Computed values

Crystal & Space group & System & Functional & Remark & Result & lab value \\
\hline
NbAs & I4$_{1}$md & - & PET-OMAD-S (machine-learned potential) & - & Voigt–Reuss–Hill shear modulus 75.48 GPa; Hill Young's modulus E$_{H}$ 194.8 GPa; C$_{11}$ 242.3 GPa; C$_{12}$ 146.3 GPa; C$_{13}$ 110.3 GPa; C$_{33}$ 195.9 GPa & - \\
ordered Sc$_{0.5}$Ga$_{0.5}$N & P3m1 & +3% biaxial strain in the (0001) plane, other dimensions held & PET-OMat-S (machine-learned potential) & - & energy relative to the unstrained structure 23.58 meV per atom; average in-plane normal stress (+ tensile, − compressive) 8.904 GPa & - \\
β-Pd$_{3}$Mg & Pm$\bar{3}$m & - & PBEsol & - & density 9.581 g cm⁻³; average nearest-neighbor distance 2.761 Å; unit-cell parameter a 3.905 Å; ⟨d$_{NN}$⟩ (Mg site, 12-fold coordination) 2.761 Å & - \\
2H-SnS$_{2}$ & - & - & PBE+D3 & - & volume per atom 23.2 Å³/atom & - \\
CsCl-type YIn & - & - & PET-OMAD-S (machine-learned potential) & - & Voigt–Reuss–Hill shear modulus 22.81 GPa; Hill Young's modulus E$_{H}$ 60.59 GPa; C$_{11}$ 68.63 GPa; C$_{12}$ 53.91 GPa; C$_{44}$ 46.35 GPa; ν (Hill average) 0.328 & - \\
ordered In$_{0.5}$Ga$_{0.5}$P & P3m1 & - & PET-OMAD-S (machine-learned potential) & - & C$_{44}$ 29.53 GPa; ν (Hill average) 0.286; hardness (Vickers, empirical estimate) 5.216 GPa; polycrystalline longitudinal elastic wave velocity v$_{l}$ 5.066 km s⁻¹; shear sound speed (polycrystalline) 2.771 km s⁻¹; Debye temperature (elastic) 324.7 K & - \\
delafossite ScCuO$_{2}$ & R$\bar{3}$m & - & PET-OMAD-S (machine-learned potential) & - & volume per atom 12.6 Å³/atom & volume 12.75 Å³/atom (diffraction) \\
beta′-MgAg & - & - & PBE+D3(BJ) & without LO-TO splitting & highest optical phonon frequency at Γ 219 cm-1 & - \\